Simulation summary

ordered Sr$_{0.5}$Ca$_{0.5}$TiO$_{3}$ (Cmmm, No. 65) / PBE / average electron effective mass 0.59 m_0
Ni (Fm-3m) / PBEsol / cell volume per atom 10.4 A^3/atom [lab value: volume 10.94 Å³/atom (diffraction)]